According to r2SCAN+rVV10, trigonal Co2(OH)F3 (space group P-3m1, #164) has an average volume per atom of 10 A^3/atom.

According to r2SCAN, rhombohedral Ca2Co3O8 (space group R-3m, #166) has an average volume per atom of 11 A^3/atom.

At the PBE level, tetragonal La5Os2Bi (space group I4/mcm, #140) (spin-restricted) shows an average volume per atom of 30 A^3/atom.

At the r2SCAN level, monoclinic Ba3Be2Si2O9 (space group C2, #5) shows an average volume per atom of 15 A^3/atom.

At the r2SCAN level, hexagonal YbAuGe (space group P63/mmc, #194) shows an average volume per atom of 21 A^3/atom. Experiment gives YbAuGe (Pnma) a volume of 20.48 Å³/atom (diffraction).

According to r2SCAN, V2Al (space group Immm) has an average volume per atom of 14 A^3/atom.

According to r2SCAN+U, monoclinic Mn2TiO5 (space group Cc, #9) has an average volume per atom of 11 A^3/atom.

According to PBEsol, hexagonal ZrHgZn (space group P63/mmc, #194) has an average volume per atom of 18 A^3/atom.

At the r2SCAN level, LuRh5Zn4 (space group Cmmm) shows an average volume per atom of 14 A^3/atom.

At the r2SCANh level, tetragonal LiAgIn2S4 (space group I-4, #82) shows an average volume per atom of 24 A^3/atom.

At the HSE06+D3 level, PtBrCl (space group Cm) shows an average volume per atom of 25 A^3/atom.

At the r2SCAN+rVV10 level, AgScP2Se6 (space group P-31c) shows an average volume per atom of 24 A^3/atom.

At the r2SCAN level, hexagonal Na2MgSi (space group P63/mmc, #194) shows an average volume per atom of 23 A^3/atom.

According to r2SCAN, orthorhombic NaCa2TiO4 (space group Cmmm, #65) has an average volume per atom of 12 A^3/atom.

According to PBEsol, C15 SrRh2 has an average volume per atom of 18 A^3/atom.

According to r2SCAN+rVV10, monoclinic Au3ScCl6 (space group C2/m, #12) has an average volume per atom of 24 A^3/atom.

According to r2SCAN+U, inverse spinel diiron nickel tetraoxide (space group Imma, #74) has an average volume per atom of 10 A^3/atom.

At the r2SCAN+rVV10 level, monoclinic SrLaTaO5 (space group C2/m, #12) shows an average volume per atom of 13 A^3/atom.

According to rev-vdW-DF2, Cu5Te2 (space group R-3m) has an average volume per atom of 18 A^3/atom.

At the PBE level, rocksalt baria (space group Fm-3m, #225) shows an average volume per atom of 22 A^3/atom.

At the PBE level, ScHf2Pt3Sn3 (space group I-4m2) (no spin) shows an average volume per atom of 22 A^3/atom.

At the r2SCANh level, rhombohedral Lu2CdSnO6 (space group R3, #146) shows an average volume per atom of 13 A^3/atom.

According to r2SCAN+U, monoclinic Al5CrO6(OH)6 (space group Pm, #6) has an average volume per atom of 7 A^3/atom.

At the r2SCAN level, monoclinic V5W7Os4 (space group P2, #3) shows an average volume per atom of 15 A^3/atom.